First-principles data

## TaS$_2$ (tantalum disulfide) in R$\bar{3}$m, no. 166, two-dimensional structure, 2 layers
r2SCAN+rVV10 results
work function: 5.17 eV
experiment: TaS2 (P63/mmc): work function 5.6 eV

## HfO$_2$ (hafnium oxide), slab cut parallel to the (100) plane, about 10 Å thick, with S for the outermost O
HSE06@PBE results
calculated minimum direct band gap: 3.062 eV

## NaFeN in Cmc21, neutral Na vacancy, under -1% of biaxial strain in the (10-10) plane (on the ordered crystal's own axes), 24-atom cell
DFT-PBE results
avg. 1NN radial relaxation around the defect (+ outward, − inward): 0.021 Å
largest displacement magnitude among host-lattice atoms: 0.039 Å

## tiemannite (mercury selenide), (110) surface, 4.4 Å film
DFT-PBE results
conduction band minimum below the vacuum level: 4.28 eV

## MoCrSi$_2$ in P2$_1$, no. 4
DFT-r2SCAN results
minimum distance between any two atoms: 2.319 Å

## CdSe (cadmium selenide), slab cut parallel to the (10$\bar{1}$0) plane, about 15 Å thick, with S for the outermost Se
DFT-PBEsol results
conduction band minimum below the vacuum level: 4.73 eV

## YInN$_2$ in P4/nmm, no. 129
DFT-PBE results
lattice parameter a: 3.443 Å
c: 9.417 Å

## berlinite aluminum phosphate in P3$_1$21, no. 152
MACE-MPA-0 (machine-learned potential) results
formation energy: -2.83 eV/atom
experiment: formation enthalpy -1734 kJ/mol, or -2.995 eV/atom (298.15 K, HF solution calorimetry of Juza et al.)

## CoNi$_2$, slab cut parallel to the (0001) plane, about 12 Å thick ({111} on the underlying cubic axes), with Cu for the outermost Ni
DFT (LDA) results
density of electronic states g(E) within roughly 0.2 eV on either side of the Fermi level: 1.059 states/eV per atom
degree of spin polarisation around E$_F$: -64.14 %
largest local magnetic moment (spin contribution): 1.542 μ_B

## ordered Ge$_{1.5}$Si$_{1.5}$N$_4$ in Pm, no. 6, Ga$_{\mathrm{Ge}}$ (site 2 of 3), 1 in 6
DFT-PBEsol results
remark: doubtful
net magnetic moment of the simulation cell (spin only): 0.006 μ_B
largest local magnetic moment (spin contribution): 0.001 μ_B

## Ge$_2$SiN$_4$ in Cc, no. 9, V$_{\mathrm{N}}^{0}$ (site 2 of 4), 28-atom cell, from the pure elements
DFT (LDA) results
remark: doubtful: it includes the strain energy of another functional's geometry
E$_f$: 3.80 eV

## TiSSe in P6$_3$mc, no. 186, two-dimensional structure, 3 layers
PBE+D3(BJ) results
density of electronic states g(E) within roughly 0.2 eV on either side of the Fermi level: 0.252 states/eV per atom

## beta-Si3N4 in P63/m, (0001) surface, 4.4 Å film
HSEsol results
calculated minimum direct band gap: 2.553 eV
experiment: bulk Si3N4 (cubic spinel, Fd-3m): band gap 4.8 eV (powder, soft X-ray absorption and emission spectroscopy)

## ordered Sn$_{0.5}$Ge$_{0.5}$O$_2$ in Cmmm, no. 65, V$_{\mathrm{O}}^{0}$ (next to 1 Ge and 2 Sn), 24-atom cell, from the pure elements
MACE-MPA-0 (machine-learned potential) results
E$_f$: 4.08 eV

## NiAl2 in Immm, (001) surface, 4.0 Å film
DFT-PBE results
density of electronic states g(E) within roughly 0.2 eV on either side of the Fermi level: 0.771 states/eV per atom

## In$_4$AsN$_3$ in P$\bar{4}$3m, no. 215
DFT-PBEsol results
empirical Vickers hardness estimate: 5.479 GPa
polycrystalline longitudinal sound velocity: 4.812 km/s
S-wave velocity of the polycrystalline material: 2.350 km/s
elastic Debye temperature θ$_D$: 298.8 K